{"formula": "Sn4Ge4S3Se5", "sg": "Pm", "case": "N substituting for S (site 2 of 3), 1 in 6", "xc": "rVV10", "substitutional energy [eV]": 2.49}
{"formula": "La5Ga2", "sg": "Ibam", "xc": "r2SCAN", "cell volume per atom [A^3/atom]": 30.4}
{"formula": "GaAl4P2As3", "sg": "Imm2", "xc": "r2SCAN", "cell volume per atom [A^3/atom]": 21.8}
{"formula": "SrMgPdGe2 (100) surface", "sg": "I-4m2", "case": "6.4 Å thick layer", "xc": "HSE12s", "work function Φ [eV]": 3.65}
{"formula": "Hf4AuSnN2", "sg": "P-6m2", "case": "point defect V(Sn)^{0}, 32 atoms per supercell, pure elements as reference", "xc": "PET-OMat-S (machine-learned potential)", "formation enthalpy [eV]": 1.68}
{"formula": "BaCaS2 (11-20) surface", "sg": "P6_3/mmc", "case": "6.2 Å thick layer", "xc": "PBEsol", "surface energy σ [J m-2]": 0.74}
{"formula": "ScPd6PbGe", "sg": "P-6", "xc": "PET-OMAD-S (machine-learned potential)", "E_form [eV/atom]": -0.50}
{"formula": "SrS2", "sg": "C2/c", "xc": "HSE06", "calculated largest gap near EF [eV]": 2.524, "calculated gap between the highest occupied and lowest unoccupied levels [eV]": 2.524, "experimental value": "SrS2 (C2/c): band gap = 2.47 eV (nanostructure, diffuse reflectance)"}
{"formula": "HfZr4N5", "sg": "I4/mmm", "case": "Ti substituting for Zr (site 1 of 2), 25% Ti", "xc": "revTPSS", "DOS near EF (about ±0.4 eV) [states/eV per atom]": 0.362}
{"formula": "wurtzite-kesterite Cu2ZnSiS4", "case": "point defect Pb(Cu) (site 2 of 2), sublattice concentration 1/8", "xc": "PET-MAD-S 1.6+D3(BJ) (machine-learned potential)", "substitutional energy [eV]": 1.63}
{"formula": "Ru9Zn7Sb8", "sg": "Fm-3m", "case": "point defect Mg(Zn) (8-fold site), sublattice concentration 1/7", "xc": "r²SCAN+SOC", "substitutional energy [eV]": 0.56}
{"formula": "Pb5STe4", "sg": "C2/m", "case": "(010) surface, 6.7 Å film", "xc": "PBEsol", "surface energy σ [J m-2]": 0.51}